Simulation summary

* In3Au in #225: HSE06 DOS within ~0.4 eV of EF 0.396 states/eV per atom
* Cs2BrClF2 in #107, neutral chlorine on the bromine site, simulation box of 30 atoms: DD-r²SCANH calculated maximum bandgap in the neighbourhood of the Fermi energy 6.501 eV, calculated energy separation between the highest filled and lowest empty states 6.501 eV
* Sr2CdO3 in #71, neutral fluorine interstitial, simulation box of 30 atoms: HSE06 calculated maximum bandgap in the neighbourhood of the Fermi energy 1.864 eV, calculated energy separation between the highest filled and lowest empty states 1.567 eV, net spin magnetisation per cell 1 Bohr magnetons, largest on-site spin moment 0.675 Bohr magnetons
* (110) WPt5Zn4 surface in #123, d_slab = 7.9 Å: HSE06 DOS within ~0.2 eV of EF 0.308 states/eV per atom
* Ge4Si3C in #8: PBEsol DOS within ~0.4 eV of EF 0.093 states/eV per atom
* ordered MgGa4.5Al0.5 in #123, neutral magnesium vacancy, vs. pure elements, 24 atoms/cell: vdW-DF2 (remark: doubtful: it includes the strain energy of another functional's geometry) formation energy E_f -0.6 eV
* IrNiCu2Ag3 in #8: PBEsol DOS within ~0.4 eV of EF 0.786 states/eV per atom, ΔH_mix relative to IrNiCu5 (Cm) and IrNiAg5 (Cm) 60.65 meV atom⁻¹
* EuHCl in #129: vdW-DF2 volume 20 Å³ per atom
* Au8Sn in #139: r²SCAN+SOC formation enthalpy 0.0 eV atom⁻¹
* ZrNi2Si2 in #139, lead replacing nickel, site fraction 1/10: vdW-DF-cx DOS within ~0.4 eV of EF 0.454 states/eV per atom
* La3BiS2 in #164: PET-OMAD-S (machine-learned potential) isotropic shear modulus μ (Hill approximation) 23.05 GPa, Hill Young's modulus EH 61.83 GPa, elastic constant C11 96.98 GPa, elastic constant C12 36.59 GPa, elastic constant C13 60.26 GPa, elastic constant C33 74.94 GPa
* (10-10) Ca2Pd6Sb3 surface in #189, d_slab = 19.7 Å: PBEsol vacuum work function 3.8 eV
* Nb2Fe3Al in P63/mmc: PBEsol+DMFT long-time d-shell moment in the paramagnet (maximum over sites) 1.102 Bohr magnetons, largest equal-time local magnetic moment of any d shell 2.047 Bohr magnetons, QP mass enhancement 2.572
* NbTi3O8 in #25: r²SCAN+SOC DOS within ~0.4 eV of EF 0.476 states/eV per atom
* ScAgP2Se6 in #163, 2D slab, 4-layer: r²SCAN+D3(BJ) cleavage energy 0.3 J m⁻²
* C-type Lu2Si2O7, tantalum replacing lutetium, site fraction 1/6: r2SCAN calculated maximum bandgap in the neighbourhood of the Fermi energy 4.036 eV, calculated energy separation between the highest filled and lowest empty states 0.640 eV; vs experimental value: undoped Lu2Si2O7 (C2/m): optical gap = 7.15 eV (10 K, exciton peak in synchrotron VUV luminescence excitation)